First-principles data

Q: What does SevenNet-0 (machine-learned potential) give for ZnRuBa₂O₆ [I4/mmm] (fixed Sr₂RuZnO₆ cell)?
A: The bulk modulus is 173 GPa.

Task: estimate the AM05 result for Ag [Im-3m] (at 10 GPa).
Answer: volume 15.8 Å³/atom
Experimentally, Ag (Fm-3m) at ambient pressure has a volume of 17.05 Å³/atom (293 K, diffraction).

Q: What does PBEsol give for Ir₆RhMn [Fmmm]?
A: The theoretical band gap is 0.00 eV.

Q: What does HSE06 give for BaS [P63/mmc] (+6.75% shear strain between [0001] and [11-20])?
A: The mean distance to the nearest neighbour is 3.106 Å, the shortest distance from S to its first shell of neighbours is 3.106 Å and the longest distance from S to its first shell of neighbours is 3.285 Å.

Task: estimate the MACE-MPA-0 (machine-learned potential) result for Sc3CrHf3N8 [R-3m].
Answer: shear modulus (Hill average) 137.0 GPa, Young's modulus (Hill average) 335.8 GPa, elastic constant C11 393.0 GPa, elastic constant C12 107.7 GPa, elastic constant C13 116.8 GPa and elastic constant C33 369.1 GPa

Q: What does MS-B86bl give for Ga6P2AsSb3 [P3m1] (+1% biaxial strain in the (0001) plane)?
A: The volume is 25.7 Å³/atom.

Q: What does SevenNet-l3i5 (machine-learned potential) give for Au₈Fe₃ [C2/m] (remark: doubtful: it relaxed to a cell whose proportions differ from the given one's by over 8%; without LO-TO splitting)?
A: The highest zone-center phonon frequency is 195 cm-1.

Q: What does HSE06 give for CaH2 [Fm-3m]?
A: The formation energy is -0.59 eV/atom.
Experiment gives CaH2 (orthorhombic, Pnma) a formation enthalpy of -181.5 kJ/mol.

Q: What does PBEsol give for CuMnZr₂ [P4/mmm] (P4/mmm ordering, 67% unlike pairs)?
A: The volume is 16.1 Å³/atom.

Q: What does r2SCAN+D3(BJ) give for HfSnBr₆ [C2/m]?
A: The shear modulus (Hill average) is 10.00 GPa, the Young's modulus (Hill average) is 25.41 GPa and the Poisson's ratio (Hill average) is 0.271.

Task: estimate the r2SCAN result for R-Nb2O5 [C2/m] (-1% biaxial strain in the (010) plane).
Answer: volume 13.8 Å³/atom
In the lab, unstrained Nb2O5 (C2/m) shows a volume of 14.64 Å³/atom (diffraction).

Q: What does PET-OMat-S+D3(BJ) (machine-learned potential) give for In₂LiAgTe₄ [C2]?
A: The volume is 32.7 Å³/atom.

Task: estimate the MVS result for HgB2C8N8 [P-3m1].
Answer: mean electron effective mass 1.22 m_e

Q: What does PET-MAD-S 1.6 (machine-learned potential) give for SnPdTeSe₃ [P2₁] ([010] axis strained uniaxially by +1%)?
A: The volume is 27.4 Å³/atom.

Task: estimate the HSE06 result for CoCdF₅ [Immm] (FM spin arrangement).
Answer: largest spin moment on one atom 3.338 μB

Q: What does HSE06 give for NbTaO₅ [Pm] ((001) plane strained biaxially by +2.4%)?
A: The theoretical smallest direct gap is 3.273 eV.

Q: What does LDA give for Mn₂HgMgTe₄ [R3m] (remark: not the ground state)?
A: The largest spin moment on one atom is 4.714 μB.

Q: What does r2SCAN give for Al₂NbZr₃C₂ [P3m1]?
A: The density of states within about 0.2 eV of the Fermi level is 0.364 states/eV per atom.

Task: estimate the LDA result for GdZn₂ [Fd-3m] ([110] axis strained uniaxially by +2%).
Answer: net magnetic moment 0.00 μB/atom

Task: estimate the HSE06 result for P₄N₆O [Pnnm].
Answer: theoretical band gap 6.04 eV

Task: estimate the r2SCAN result for an isolated sheet of MoWS₃Se (uniaxial strain of -2% in the sheet plane, transverse to the shortest primitive vector).
Answer: hole mass (harmonic mean over directions) 0.494 m_e, energy relative to the unstrained cell 5.156 meV/atom and uniaxial stress, positive in tension -2.810 N/m

Task: estimate the r2SCAN result for In₅IrHf [P4/mmm].
Answer: volume 21.7 Å³/atom

Task: estimate the r2SCAN result for V₅NbTa₈ [Pm] ([100] axis strained uniaxially by -3%).
Answer: volume 16.4 Å³/atom

Q: What does PBEsol give for CrRb₃H₆ [Fm-3m]?
A: The volume is 16.6 Å³/atom.